Simulation summary

monoclinic S1 Se1 Sn1 in Cc, #9 by DFT (PBEsol) -> volume per atom 29.0 A^3/atom
Pt3Cu5 in R-3m by DFT (PBEsol) -> volume per atom 13.0 A^3/atom
tetragonal Au2 Mg1 Mn1 N2 Pt4 in I4/mmm, #139 by OFR2 (remark: not the ground state) -> volume per atom 14.0 A^3/atom
Tl2HgSiSe4 in I-42m by DFT (PBEsol) -> volume per atom 26.2 A^3/atom
rhombohedral Bi2 S4 Sr3 Te2 in R-3m, #166 by r2SCAN+D3(BJ) -> volume per atom 29.4 A^3/atom
YAsTe in P4/nmm, at 3 GPa by DFT (r2SCAN) -> volume per atom 24.3 A^3/atom
monoclinic Mo2 S2 Se4 W1 in Cm, #8, +2.4% [010] uniaxial strain by PET-MAD-S 1.6+D3(BJ) (machine-learned potential) -> volume per atom 20.0 A^3/atom
tetragonal Be1 Bi4 Cd1 Sn2 in I-4, #82 by PET-OMat-S (machine-learned potential) -> volume per atom 35.7 A^3/atom
TaNb2W3 in P2/m by SevenNet-l3i5 (machine-learned potential) -> volume per atom 17.1 A^3/atom
CdIn2SnO6 in R3, +3% uniaxial strain along [1-100] by DFT (PBEsol) -> volume per atom 12.9 A^3/atom
tetragonal MoGe2, -0.8% [001] uniaxial strain by OFR2 -> volume per atom 14.9 A^3/atom; vs experiment: unstrained MoGe2 (Pnma): volume 15.65 Å³/atom (diffraction)
hexagonal C2 Cu1 Ga1 Ti4 in P-6m2, #187 by DFT (r2SCAN) -> volume per atom 13.3 A^3/atom